* HfZrO4 [I41/a]: HSE06@PBE theoretical Eg (direct) 6.279 eV
* LiF (lithium fluoride), (110) facet, thickness t = 4.3 Å: HSE06@PBE theoretical Eg (direct) 7.673 eV [lab value: bulk LiF (Fm-3m): band gap 13.7 eV (single crystal, direct)]
* monoclinic K3GaP2 (potassium gallium phosphide) [C2/c]: PBE theoretical Eg (direct) 1.432 eV
* trigonal Cd3S2Se [P3m1], (11-20) facet, thickness t = 6.4 Å: PBEsol theoretical Eg (direct) 1.661 eV
* wurtzite InP: HSE03 theoretical Eg (direct) 1.151 eV [lab value: InP (P63mc): band gap 1.42 eV (nanostructure, 300 K, photoluminescence)]
* orthorhombic Al3AsSb2 [Imm2]: PBE0@PBE theoretical Eg (direct) 2.338 eV
* rhombohedral BiSbTe3 [R3m]: HSE06+D3(BJ) theoretical Eg (direct) 0.315 eV
* rhombohedral Ga3Al2P5 (gallium aluminum phosphide) [R3m], (11-20) facet, thickness t = 5.8 Å: PBE theoretical Eg (direct) 0.618 eV
* rhombohedral Al5As2P3 [R3m], (11-20) facet, thickness t = 5.9 Å: HSE06 (remark: doubtful: the step to a band edge, which was taken from another method's bands, may not hold here) theoretical Eg (direct) 0.991 eV
* monoclinic In2SSe [Cm], isolated sheet, 2 monolayers: r²SCAN+D3(BJ) theoretical Eg (direct) 2.247 eV
* Na2PS3 [C2/m], (110) surface, 5.6 Å film: HSE06@PBE theoretical Eg (direct) 4.312 eV
* trigonal InGaN2 (indium gallium nitride) [P3m1], (11-20) facet, thickness t = 6.7 Å: HSE06@PBE theoretical Eg (direct) 1.841 eV [lab value: In0.5Ga0.5N (alloy, wurtzite, P63mc): band gap 1.75 eV (film, 295 K, optical absorption)]